Formula; Space group; Case; lab value; Theory; Result
SrPbO2; R-3m; at 4 GPa; -; PBE; "lattice constant a 3.645 Å; lattice constant c 17.90 Å; density 7.902 g/cm³; mean distance to the nearest neighbour 2.555 Å; mean distance from the Pb site to its 6 nearest neighbours 2.633 Å"
GeHfCSn; R3m; at 2 GPa; -; PBEsol; "lattice constant a 3.648 Å; lattice constant c 20.88 Å; density 7.903 g/cm³; mean distance to the nearest neighbour 2.284 Å; shortest distance from Hf to its first shell of neighbours 2.180 Å; longest distance from Hf to its first shell of neighbours 2.180 Å"
La3ScGe3; P-6m2; under 3 GPa; -; LDA; "lattice constant a 4.557 Å; lattice constant c 9.995 Å; density 6.278 g/cm³; mean distance to the nearest neighbour 2.887 Å; shortest distance from La to its first shell of neighbours 2.963 Å; longest distance from La to its first shell of neighbours 3.307 Å"
Ni2Ta2O7; Ima2; -; -; PBE+U; "lattice constant a 7.253 Å; lattice constant b 10.76 Å; lattice constant c 7.554 Å"
HfWO5; C2; under 8 GPa; -; PBEsol; "lattice constant a 12.71 Å; lattice constant b 4.772 Å; lattice constant c 5.471 Å; density 9.176 g/cm³; mean distance to the nearest neighbour 1.886 Å; mean distance from the W site to its 6 nearest neighbours 1.928 Å"
Fe2PtNi; P2/m; -; -; PBE; "lattice constant a 4.471 Å; lattice constant b 2.662 Å; lattice constant c 4.526 Å; density 11.88 g/cm³; mean distance to the nearest neighbour 2.602 Å; β of the conventional cell 108.5 °"
SnSiC2; P-4m2; (001) biaxial strain, ε = +0.8%; -; PBE; "lattice constant a 3.353 Å; lattice constant c 4.731 Å; density 5.331 g/cm³; mean distance to the nearest neighbour 2.003 Å; shortest distance from Si to its first shell of neighbours 1.948 Å; longest distance from Si to its first shell of neighbours 1.948 Å"
Nb2Fe3Ge; P63/mmc; -; -; PBE; "lattice constant a 4.871 Å; lattice constant c 8.010 Å"
PtNiGe2; Pmc21; -; -; PBEsol; "lattice constant a 3.559 Å; lattice constant b 5.974 Å; lattice constant c 5.511 Å; density 11.31 g/cm³; mean distance to the nearest neighbour 2.396 Å; shortest distance from Ge to its first shell of neighbours 2.378 Å"
In4Te2SeS; P3m1; -; -; PBE+D3(BJ); "lattice constant a 4.130 Å; lattice constant c 16.93 Å; density 5.483 g/cm³; mean distance to the nearest neighbour 2.719 Å"
chromium ditelluride; Pa-3; spin-restricted; -; PBEsol; "lattice constant a 6.366 Å; density 7.910 g/cm³; mean distance to the nearest neighbour 2.620 Å"
Sr2TiNbO6; P4/mmm; +3% biaxial strain in the (001) plane; -; PBE; "lattice constant a 4.127 Å; lattice constant c 7.883 Å; density 5.095 g/cm³; mean distance to the nearest neighbour 2.167 Å; shortest distance from Nb to its first shell of neighbours 1.980 Å; longest distance from Nb to its first shell of neighbours 2.064 Å"
Re4S5Se3; Pm; (001) biaxial strain, ε = -4.5%; -; PBE+D3(BJ); "lattice constant a 5.491 Å; lattice constant b 2.915 Å; lattice constant c 12.93 Å; density 9.163 g/cm³; mean distance to the nearest neighbour 2.411 Å; shortest distance from Re to its first shell of neighbours 2.363 Å"
HfTiVN3; P3m1; -; -; r2SCAN; "lattice constant a 3.069 Å; lattice constant c 7.326 Å; density 8.873 g/cm³; mean distance to the nearest neighbour 2.134 Å; shortest distance from Hf to its first shell of neighbours 2.179 Å; longest distance from Hf to its first shell of neighbours 2.209 Å"
Eu3Ni6Au2; Im-3m; -; -; PBE+U; lattice constant a 9.210 Å
CoP2O4; P42/mbc; -; -; PBE+U; "lattice constant a 8.338 Å; lattice constant c 5.487 Å"
CuAu-ordered InGaP2; P-4m2; -; -; PBE; "lattice constant a 4.042 Å; lattice constant c 5.766 Å; density 4.346 g/cm³; mean distance to the nearest neighbour 2.449 Å"
B1 potassium chloride; -; under 1 GPa; "KCl (Fm-3m) at ambient pressure: density 1.99 g/cm³ (300 K); KCl (sylvite, rock salt, Fm-3m) at ambient pressure: a = 6.293 Å (298 K, X-ray diffraction)"; r2SCAN; "lattice constant a 6.193 Å; density 2.084 g/cm³; mean distance to the nearest neighbour 3.097 Å; shortest distance from Cl to its first shell of neighbours 3.097 Å; longest distance from Cl to its first shell of neighbours 3.097 Å; change in volume -4.488 %"
cadmium metastannate; Pnma; -; a = 5.577, b = 7.874, c = 5.458 Å (single crystal, 300 K, on the paper's own axes), density 7.615 g/cm³ (perovskite type, X-ray cell volume); r2SCAN; "lattice constant a 5.615 Å; lattice constant b 7.922 Å; lattice constant c 5.491 Å; density 7.591 g/cm³; mean distance to the nearest neighbour 2.106 Å"
Ba6TiV5O18; P1; -; -; PBE+U; "lattice constant a 5.745 Å; lattice constant b 5.761 Å; lattice constant c 14.03 Å"
MgCd2ZnO4; Pm; -; -; r2SCAN; "lattice constant a 5.481 Å; lattice constant b 3.397 Å; lattice constant c 6.005 Å; density 5.622 g/cm³; mean distance to the nearest neighbour 2.026 Å; β of the conventional cell 90.11 °"
LiPrTl2; R-3m; -; -; PBE; "lattice constant a 5.318 Å; lattice constant c 12.98 Å; density 8.723 g/cm³; mean distance to the nearest neighbour 3.241 Å; shortest distance from Li to its first shell of neighbours 3.237 Å; longest distance from Li to its first shell of neighbours 3.258 Å"
Cd2PCl; P3m1; -; -; PBEsol; "lattice constant a 4.291 Å; lattice constant c 6.839 Å; density 4.436 g/cm³; mean distance to the nearest neighbour 2.528 Å"
CdZnSeTe; P3m1; -; -; PBE; "lattice constant a 4.362 Å; lattice constant c 7.149 Å; density 5.419 g/cm³; mean distance to the nearest neighbour 2.582 Å; shortest distance from Se to its first shell of neighbours 2.486 Å; longest distance from Se to its first shell of neighbours 2.681 Å"